wurtz-kesterite Cu2ZnGeO4; DFT-r2SCAN; theoretical energy gap: 0.13 eV
K7AgSc8Cl16F16 (Fmm2); DFT-HSE06; theoretical energy gap: 5.09 eV
B2 RbH; DFT-HSE06; theoretical energy gap: 3.38 eV; vs measured: RbH (Fm-3m): band gap = 4.91 eV (powder, optical transmission)
Cl6 Cs2 Li1 Tb1 (Fm-3m); r2SCAN+rVV10 (remark: 4f levels left out); theoretical energy gap: 5.48 eV
SrRhGa (P4/nmm); DFT-r2SCAN; theoretical energy gap: 0.00 eV
ScAlCO (P63mc); DFT-HSE06; theoretical energy gap: 2.20 eV
Rb1 S2 Sc1 (R-3m); DFT-HSE06; theoretical energy gap: 2.77 eV
Lu1 O2 Rb1 (R-3m); DFT-HSE06; theoretical energy gap: 5.02 eV
monoclinic ScOF (P21/c); GW (G₀W₀@r2SCAN); theoretical energy gap: 7.39 eV
Sr(OH)Br (C2/m); DFT-r2SCAN; theoretical energy gap: 5.04 eV
Cs2 F6 In1 Na1 (Fm-3m); DD-r2SCANH with spin-orbit coupling; theoretical energy gap: 11.05 eV
KLaSiS4 (P21); DFT-HSE06; theoretical energy gap: 3.62 eV
Cs1 N3 (C2/m); r2SCAN+rVV10; theoretical energy gap: 4.76 eV
Ga1 H1 O2 (P212121); DFT-HSE06; theoretical energy gap: 5.29 eV; vs measured: Ga1 H1 O2 (α, orthorhombic, Pnma): optical gap = 5.27 eV (direct allowed, sol-gel film on quartz annealed at 300 C, UV-VIS absorption)
As2 Ba1 O11 Ta2 (R32); DD-r2SCANH with spin-orbit coupling; theoretical energy gap: 6.48 eV
Ga3AlO6 (R3), start: r²SCAN; GW (G₀W₀@r2SCAN); theoretical energy gap: 6.01 eV; vs measured: Al0.5Ga1.5O3 (alloy, monoclinic beta, C2/m): band gap = 5.15 eV (film, XPS energy loss onset)